Crystal	Symmetry	System	Method	Remark	Result	observed
K2LiSb	#63	neutral Li antisite on the Sb site, calculated in a cell of 32 atoms	HSE	-	calculated width of the largest electronic gap close to EF 0.941 eV; calculated energy gap between occupied and unoccupied states 0.000 eV	-
Sr2FeTaO6	Fm-3m	-	r²SCAN	not the ground state	calculated width of the largest electronic gap close to EF 1.056 eV; calculated energy gap between occupied and unoccupied states 1.056 eV	Sr2FeTaO6 (alloy, Pnma): band gap = 2.08 eV (nanostructure, diffuse reflectance)
CrGa2AlO6	#146	neutral Ga vacancy (site 1 of 2), calculated in a cell of 40 atoms	DD-PBE0	doubtful	calculated width of the largest electronic gap close to EF 2.531 eV	-
K2SrSnBr6	R3	-	HSE	-	calculated width of the largest electronic gap close to EF 4.169 eV; calculated energy gap between occupied and unoccupied states 4.169 eV	-
Sc2In2GaN5	R-3m	neutral Sc-on-In antisite, 30-atom cell	HSE	-	calculated width of the largest electronic gap close to EF 2.918 eV; calculated energy gap between occupied and unoccupied states 2.918 eV	-
Ti2Si5C7	R3m	P substituting for Si (site 2 of 5), 20% P	GGA-PBEsol	doubtful: the moment doesn't fit the electron count, so bands are partly filled on this k-mesh	calculated width of the largest electronic gap close to EF 0.781 eV; calculated energy gap between occupied and unoccupied states 0.000 eV	-
orthorhombic indium monosulfide	#58	Cr substituting for In, on 1 of 16 sublattice sites	HSE	doubtful: it relaxed to a cell whose proportions differ from the given one's by over 8%	calculated width of the largest electronic gap close to EF 1.886 eV; calculated energy gap between occupied and unoccupied states 1.886 eV; total magnetization of the cell 3 μB; maximum site-projected spin moment 3.006 μB	undoped InS (Pnnm): band gap = 1.9 eV (single crystal, 300 K, optical measurements)
α-zinc orthovanadate	-	Br substituting for O (4-fold site), on 1 of 16 sublattice sites	HSE	doubtful	calculated width of the largest electronic gap close to EF 2.588 eV	undoped Zn3V2O8 (Cmce): band gap = 2.96 eV (powder, UV-vis absorption edge with integrating sphere)
chalcopyrite zinc tin arsenide	-	Mn substituting for Sn, on 1 of 10 sublattice sites	HSE	doubtful	calculated width of the largest electronic gap close to EF 0.530 eV	undoped ZnSnAs2 (I-42d): band gap = 0.7 eV
ordered In0.6Ga0.4P0.4Sb0.6	#5	Si substituting for Ga, on 1 of 6 sublattice sites	HSE	-	calculated width of the largest electronic gap close to EF 0.693 eV; calculated energy gap between occupied and unoccupied states 0.000 eV	-
LaTaO4	Cmc21	Pd substituting for Ta, 12.5% Pd	GGA-PBEsol	doubtful: the cells may be in different spin or electronic states, so their differences needn't come from the stated change	calculated width of the largest electronic gap close to EF 1.652 eV; calculated energy gap between occupied and unoccupied states 0.205 eV	-
Sc6Cu2O	#14	-	PBE0	-	calculated width of the largest electronic gap close to EF 0.785 eV; calculated energy gap between occupied and unoccupied states 0.785 eV	-
ordered AlAs0.4Sb0.6	#160	-	HSE	-	calculated width of the largest electronic gap close to EF 1.270 eV; calculated energy gap between occupied and unoccupied states 1.270 eV	-
ScIn3S6	#146	As substituting for S (site 2 of 2), on 1 of 18 sublattice sites	HSE	-	calculated width of the largest electronic gap close to EF 0.957 eV; calculated energy gap between occupied and unoccupied states 0.957 eV; total magnetization of the cell 1 μB; maximum site-projected spin moment 0.341 μB	-
BaMgS2O8	R-3	-	LDA	-	calculated width of the largest electronic gap close to EF 6.099 eV; calculated energy gap between occupied and unoccupied states 6.099 eV	-
AcOH	#166	neutral interstitial Ac, calculated in a cell of 24 atoms	GGA-PBEsol	-	calculated width of the largest electronic gap close to EF 1.959 eV; calculated energy gap between occupied and unoccupied states 0.000 eV	-
Cs3KS2	P-4m2	-	HSE	-	calculated width of the largest electronic gap close to EF 2.763 eV; calculated energy gap between occupied and unoccupied states 2.763 eV	-
antimony sulfobromide	#12	-	rVV10	-	calculated width of the largest electronic gap close to EF 1.164 eV; calculated energy gap between occupied and unoccupied states 1.164 eV	SbSBr (Pnma): optical gap = 2.2 eV (approximate, light absorption)
TlGaF6	R-3	-	TPSSh	-	calculated width of the largest electronic gap close to EF 4.273 eV; calculated energy gap between occupied and unoccupied states 4.273 eV	-
ordered W0.75Mo0.25S0.75Se1.25	#6	-	rVV10	-	calculated width of the largest electronic gap close to EF 0.817 eV; calculated energy gap between occupied and unoccupied states 0.817 eV	-
CuAsO4	C2/c	-	DSH	-	calculated width of the largest electronic gap close to EF 4.455 eV; calculated energy gap between occupied and unoccupied states 4.455 eV	-
indium disilicate	#12	Ge substituting for O (site 3 of 3), on 1 of 28 sublattice sites	HISS	doubtful: the cell isn't fully relaxed	calculated width of the largest electronic gap close to EF 2.922 eV; calculated energy gap between occupied and unoccupied states 2.922 eV	-
potassium niobate	#38	-	DD-RSH-CAM	-	calculated width of the largest electronic gap close to EF 4.686 eV; calculated energy gap between occupied and unoccupied states 4.686 eV	-
RbSbS2	#2	Pb substituting for Sb (site 2 of 2), 12.5% Pb doping	optB88-vdW	-	calculated width of the largest electronic gap close to EF 1.353 eV; calculated energy gap between occupied and unoccupied states 0.214 eV	-